DFT-r2SCAN gives α-Ga₄GeO₈ a theoretical density of 5.65 g cm⁻³, an energy above the lowest-energy combination of other phases of 1 meV/atom and an E_coh per atom of 4.94 eV/atom.
diffusion Monte Carlo on cohesion (with LDA's fixed nodes, against r2SCAN+rVV10) predicts that Be₂SeS [I-42d, #122] has a diffusion Monte Carlo correction to the cohesive energy of -0.29 eV/atom.
DFT-PBE predicts that Cs2ZnSn4 [Pmmn] has a theoretical density of 4.76 g cm⁻³, an energy above the lowest-energy combination of other phases of 9 meV/atom and an E_coh per atom of 2.39 eV/atom.
r2SCAN+U predicts that CdMnCrO4 [P4122] has a total magnetic moment per atom of 0.00 μ_B/atom.
DFT-PBE predicts that NaLa2MnO6 [P21/c] has a heat of formation of -2.50 eV/atom.
r2SCAN0 predicts that lithium fluoroborate [I-42m, #121] has a V/N of 10.2 Å^3/atom. Measurements on LiBF4 (P3121) find a volume of 12.67 Å³/atom (200 K, diffraction).
r2SCAN+rVV10 predicts that TlP₄Cl [P2₁/m, #11] has a V/N of 25.0 Å^3/atom.
an optimally tuned hybrid (PBE-based) predicts that lead zinc tungstate [R3, #146] has a tuned short-range Hartree–Fock exchange fraction of 18.9 % and a spread of the WF selected for tuning of 1.44 Å².
HSEsol gives FrAu3S2 [C2] a V/N of 36.7 Å^3/atom.
DFT-r2SCAN gives RbAlH₄ [I4₁/amd, #141] a theoretical density of 1.93 g cm⁻³, an energy above the lowest-energy combination of other phases of 6 meV/atom and an E_coh per atom of 2.56 eV/atom.
PBE against the same mixture predicts that Ti₃Pt₃ZnSb₂ [P3m1, #156] (compare: mixture) has a formation energy from competing phases (GGA-PBE) of 37 meV/atom.
DFT-r2SCAN predicts that KZnMoF₆ [P4/nmm, #129] has a calculated band gap of 2.54 eV.
DFT-r2SCAN gives Ba₂IBrF₂ [P4/nmm, #129] a total magnetic moment per atom of 0.00 μ_B/atom.
DFT-r2SCAN predicts that Li3BiO4 [I4/mmm] has a heat of formation of -1.66 eV/atom.
r2SCAN+rVV10 predicts that ThGeO4 [I41/a] has a total magnetic moment per atom of 0.00 μ_B/atom.
r2SCAN+rVV10 predicts that Cs₂PdI₂Br₄ [I4/mmm, #139] has a theoretical density of 4.99 g cm⁻³, an energy above the lowest-energy combination of other phases of -9 meV/atom and an E_coh per atom of 2.77 eV/atom.